DFT results

Task: estimate the DFT (r2SCAN) result for Hf2Zr2C2SeS in P3m1 (P3m1 order with 37% unlike pairs).
Answer: density of states N(E) averaged over approximately E_F ± 0.4 eV 0.207 states/eV per atom and energy per atom referenced to the P-6m2-ordered phase with 32% unlike pairs 0.118 meV per atom

Q: What does hybrid DFT (HSE06) give for Ti2MnCdC in P4/mmm (remark: doubtful: a missing or small moment may come from starting with too little spin, or none)?
A: The density of states N(E) averaged over approximately E_F ± 0.4 eV is 0.499 states/eV per atom.

Task: estimate the DFT-PBEsol result for Sc2W2BC2 in P1 (-1.6% biaxial strain in the (001) plane).
Answer: density of states N(E) averaged over approximately E_F ± 0.4 eV 0.407 states/eV per atom, strain-induced change in total energy 8.638 meV per atom and avg. in-plane stress (+ = tension) -6.791 GPa

Q: What does r2SCAN+SOC give for Be8HfTi3 in Fmmm?
A: The density of states N(E) averaged over approximately E_F ± 0.4 eV is 0.568 states/eV per atom.

Measurements on NpB2C (R-3m) find an ordered moment of 1.05 μB (for Np, 4 K, 237Np Mössbauer spectroscopy).
Q: What does MVS give for NpB2C in R-3m?
A: The density of states N(E) averaged over approximately E_F ± 0.4 eV is 0.310 states/eV per atom, the spin polarization near the Fermi level is 41.60 % and the maximum spin magnetic moment on a single atom is 3.604 μB.

Q: What does DFT (r2SCAN) give for Sr3TiAl2O9 in P-3m1 (+2% uniaxial strain along [0001])?
A: The density of states N(E) averaged over approximately E_F ± 0.4 eV is 0.542 states/eV per atom, the strain-induced change in total energy is 3.574 meV per atom and the applied uniaxial stress (σ > 0 for tension) is 5.306 GPa.

Task: estimate the DFT (LDA) result for VNiSi in Pnma.
Answer: density of states N(E) averaged over approximately E_F ± 0.4 eV 0.798 states/eV per atom

Task: estimate the DFT-PBEsol result for InTi4NiSe8 in F-43m.
Answer: density of states N(E) averaged over approximately E_F ± 0.4 eV 0.624 states/eV per atom, spin polarization near the Fermi level 28.37 %, Voigt–Reuss–Hill shear modulus 29.14 GPa, Young's modulus (Voigt–Reuss–Hill average) 78.61 GPa, second-order elastic constant C11 117.0 GPa and second-order elastic constant C12 71.27 GPa

Task: estimate the DFT-PBEsol result for Ru4CuPt3Al8 in I4/mmm.
Answer: density of states N(E) averaged over approximately E_F ± 0.4 eV 0.279 states/eV per atom

Task: estimate the DFT (r2SCAN) result for CrPt3 in I4/mmm (no spin).
Answer: density of states N(E) averaged over approximately E_F ± 0.4 eV 1.407 states/eV per atom

Task: estimate the DFT (r2SCAN) result for FeSi5 in I4/mcm (-3% biaxial strain in the (001) plane, other dimensions held).
Answer: density of states N(E) averaged over approximately E_F ± 0.4 eV 0.432 states/eV per atom, strain-induced change in total energy 27.90 meV per atom and avg. in-plane stress (+ = tension) -12.54 GPa

Q: What does hybrid DFT (HSE06) give for orthorhombic dichromium boride (+3% uniaxial strain along [100])?
A: The density of states N(E) averaged over approximately E_F ± 0.4 eV is 0.478 states/eV per atom, the strain-induced change in total energy is 12.09 meV per atom and the applied uniaxial stress (σ > 0 for tension) is 13.96 GPa.

Q: What does HSEsol give for Fe13Ge3 in Pm-3m?
A: The density of states N(E) averaged over approximately E_F ± 0.4 eV is 0.346 states/eV per atom, the spin polarization near the Fermi level is -33.07 % and the maximum spin magnetic moment on a single atom is 3.084 μB.

Task: estimate the r2SCAN+D3(BJ) result for C16H8Br8GaS4Se8 in C2/c (-1% uniaxial strain along [001]).
Answer: density of states N(E) averaged over approximately E_F ± 0.4 eV 0.069 states/eV per atom

Q: What does DFT (r2SCAN) give for Zr6O3N in R32 (R32 order with 0% unlike pairs)?
A: The density of states N(E) averaged over approximately E_F ± 0.4 eV is 0.372 states/eV per atom and the energy relative to the ordered R3 structure is -1.080 meV per atom.

Q: What does MS1 give for Pt2NiSi in Fmmm (remark: doubtful: the average over energy may be far from the value at the Fermi level itself, and can even change the other way)?
A: The density of states N(E) averaged over approximately E_F ± 0.4 eV is 0.526 states/eV per atom.

Experimentally, FeCr2S4 (Fd-3m) has an ordered moment of 3.69 μB (for Fe, at 4 K, by neutron diffraction, on a powder).
Task: estimate the DFT (r2SCAN) result for iron chromium sulfide in Fd-3m (-0.5% uniaxial strain along [001]).
Answer: density of states N(E) averaged over approximately E_F ± 0.4 eV 0.360 states/eV per atom, spin polarization near the Fermi level 95.89 % and maximum spin magnetic moment on a single atom 3.195 μB

Task: estimate the DFT-PBEsol result for HfZn3AlGa2 in C2/c.
Answer: density of states N(E) averaged over approximately E_F ± 0.4 eV 0.286 states/eV per atom and energy per atom referenced to the C2/m-ordered phase with 67% unlike pairs 1.255 meV per atom

Task: estimate the r2SCAN+SOC result for Ir2Pd2CoNi3Si4 in Fmm2.
Answer: density of states N(E) averaged over approximately E_F ± 0.4 eV 0.493 states/eV per atom

Task: estimate the HSE06+D3(BJ) result for Nb2Re2S5Te3 in P3m1 (+1% biaxial strain in the (0001) plane).
Answer: density of states N(E) averaged over approximately E_F ± 0.4 eV 0.481 states/eV per atom

Q: What does hybrid DFT (HSE06) give for LaPt12B6 in R-3m?
A: The density of states N(E) averaged over approximately E_F ± 0.4 eV is 0.260 states/eV per atom.

Task: estimate the GAM result for NiVO4 in Imma (-2.4% biaxial strain in the (001) plane).
Answer: density of states N(E) averaged over approximately E_F ± 0.4 eV 0.408 states/eV per atom, spin polarization near the Fermi level -22.90 % and maximum spin magnetic moment on a single atom 0.711 μB

Task: estimate the hybrid DFT (HSE06) result for Ta4TiV3Fe4 in P2/m.
Answer: density of states N(E) averaged over approximately E_F ± 0.4 eV 0.521 states/eV per atom

Task: estimate the r2SCAN+rVV10 result for Ga7Ge5 in Cm.
Answer: density of states N(E) averaged over approximately E_F ± 0.4 eV 0.416 states/eV per atom

Q: What does AM05 give for HfZrTi6N8 in Fmmm?
A: The density of states N(E) averaged over approximately E_F ± 0.4 eV is 0.399 states/eV per atom.

Q: What does DFT (r2SCAN) give for Co3Pd8 in C2/m?
A: The density of states N(E) averaged over approximately E_F ± 0.4 eV is 0.893 states/eV per atom, the spin polarization near the Fermi level is -54.73 % and the maximum spin magnetic moment on a single atom is 2.217 μB.

Q: What does rVV10 give for C9H7Sb3 in P-1?
A: The density of states N(E) averaged over approximately E_F ± 0.4 eV is 0.091 states/eV per atom.

Q: What does hybrid DFT (HSE06) give for Ag3CuBr8 in R-3m (at 2 GPa) (remark: doubtful: the run may have ended in a false, metastable or unconverged electronic or spin state)?
A: The density of states N(E) averaged over approximately E_F ± 0.4 eV is 0.467 states/eV per atom.

Task: estimate the DFT-PBEsol result for W7Rh6 in R-3m.
Answer: density of states N(E) averaged over approximately E_F ± 0.4 eV 0.734 states/eV per atom

Task: estimate the SCAN result for CrMo2O8 in P-3m1.
Answer: density of states N(E) averaged over approximately E_F ± 0.4 eV 0.299 states/eV per atom, spin polarization near the Fermi level 98.59 % and maximum spin magnetic moment on a single atom 2.020 μB

Q: What does DFT (r2SCAN) give for Rh4Co6NiRu in P-1?
A: The density of states N(E) averaged over approximately E_F ± 0.4 eV is 1.016 states/eV per atom, the spin polarization near the Fermi level is -42.07 % and the maximum spin magnetic moment on a single atom is 2.105 μB.

Task: estimate the r2SCAN+SOC result for Ti2PtSiGe in Cmmm (remark: doubtful: the average over energy may be far from the value at the Fermi level itself, and can even change the other way).
Answer: density of states N(E) averaged over approximately E_F ± 0.4 eV 0.599 states/eV per atom